Computed values

At the DD-RSH-CAM+SOC level, orthorhombic In2O5Si [Cmcm] shows a calculated lowest direct bandgap of 5.244 eV.
According to r2SCAN-L, tetragonal AgAu [P4/nmm] (remark: doubtful) has a mean Fermi velocity ⟨vF⟩ of 11.74 10⁵ m/s.
At the hybrid DFT (HSE06) level, rhombohedral ordered Mg0.4Cd0.4Hg0.2Te [R3m] ((0001) in-plane biaxial strain of -3.6%) shows a cell parameter a of 4.453 Å, a c-axis length of 58.00 Å, a density of 5.563 g/cm³, an average nearest-neighbour interatomic distance of 2.780 Å, a minimum distance from Cd to its nearest neighbors of 2.791 Å and a d_max from Cd to its first coordination shell of 2.826 Å.
According to r2SCAN+SOC, rhombohedral Al5As6BiIn2 [R3m] (remark: doubtful: it includes the strain energy of another functional's geometry) has an enthalpy of formation of -0.43 eV/atom.
According to DFT (r2SCAN), monoclinic As3La6SbSe2 [C2] (using the Y6SbAs3Se2 cell parameters) has a wavenumber of the lowest-lying optical phonon at the Brillouin zone centre (negative if imaginary) of 78.33 cm⁻¹.
At the GAM level, hexagonal B2Ru3Sc [P6/mmm] shows a calculated E_gap of 0.00 eV.
According to PET-OMAD-S (machine-learned potential), rhombohedral CoHfNiSi3 [R3m] ((0001) in-plane biaxial strain of -1%) has a wavenumber of the lowest-lying optical phonon at the Brillouin zone centre (negative if imaginary) of 118.5 cm⁻¹.
According to DFT (r2SCAN), tetragonal CaNbO3 [I4/mcm] has a density of states within about 0.4 eV of the Fermi energy of 0.312 states/eV per atom.
Measurements on unstrained S2W (3R, R3m) find a smallest direct gap of 2.06 eV (77 K, A exciton transition energy, exciton binding not added). At the rVV10 level, 3R-S2W [R3m] (-0.8% uniaxial deformation along [1-100]) shows a calculated lowest direct bandgap of 1.812 eV.
In the lab, HfO4Si (I41/amd) shows a formation enthalpy of -2050 kJ/mol (powder, 298 K, drop solution calorimetry). At the DFT (r2SCAN) level, tetragonal HfO4Si [I-4m2] shows an enthalpy of formation of -3.12 eV/atom.
At the PET-MAD-S 1.6 (machine-learned potential) level, B3PAsSb [P3m1] (-0.75% biaxial strain in the (0001) plane) shows a volume of 14.2 Å³ per atom.
At the PET-MAD-S 1.6 (machine-learned potential) level, rhombohedral FeNaS3 [R-3] ((0001) in-plane biaxial strain of -1%) (remark: doubtful: it relaxed to a cell whose proportions differ from the given one's by over 8%; without LO-TO splitting) shows a maximum zone-center phonon frequency (no LO-TO splitting) of 410 cm⁻¹.